{"compound": "magnesium sulfide (MgS)", "space_group": "P42/mnm", "system": "-2% biaxial strain in the (110) plane", "measured": "unstrained MgS (Fm-3m): volume = 17.61 Å³/atom (diffraction)", "method": "DFT-r2SCAN", "atomic volume [Å³/atom]": 23.1}
{"compound": "chalcopyrite InCuTe2", "system": "-1% biaxial strain in the (110) plane", "method": "PET-OMAD-S (machine-learned potential)", "remark": "without LO-TO splitting", "ω_max(Γ) [cm^-1]": 186}
{"compound": "La-Ag-Pt-Al compound LaAgPt2Al2", "space_group": "Cccm", "method": "DFT-PBEsol", "remark": "doubtful", "D(E) averaged from about 0.4 eV below to about 0.4 eV above EF [states/eV per atom]": 0.546}
{"compound": "Ca-Ir-Sn compound CaIrSn", "space_group": "P4/nmm", "method": "PET-OMAD-S (machine-learned potential)", "remark": "without LO-TO splitting", "ω_max(Γ) [cm^-1]": 212}
{"compound": "NbCrCo", "space_group": "Imma", "system": "at 3 GPa", "method": "DFT-PBEsol", "atomic volume [Å³/atom]": 12.7}
{"compound": "Zn4BeSeTe4", "space_group": "R3m", "method": "DFT-PBEsol", "hole effective mass mh* harmonically averaged over directions [m0]": 0.235, "G_VRH [GPa]": 26.99, "E_Hill [GPa]": 69.47, "single-crystal elastic constant C11 [GPa]": 94.65, "single-crystal elastic constant C12 [GPa]": 35.66}
{"compound": "WNbSSe3", "space_group": "P3m1", "system": "-1.6% biaxial strain in the (0001) plane", "method": "GFN1-xTB (tight binding)", "remark": "doubtful: it relaxed to a cell whose proportions differ from the given one's by over 8%", "frequency of the lowest Γ-point optical mode (negative values denote imaginary frequencies) [cm^-1]": 15.09}
{"compound": "CaK2Ge2S4", "space_group": "C2/m", "method": "DFT-PBEsol", "G_VRH [GPa]": 14.52, "E_Hill [GPa]": 37.36, "highest phonon frequency at q = 0 for the cell used in the calculation [cm^-1]": 330.8, "Poisson's ratio (Voigt–Reuss–Hill average)": 0.287, "longitudinal acoustic velocity (polycrystalline average) [km/s]": 4.024, "isotropic aggregate VS [km/s]": 2.201}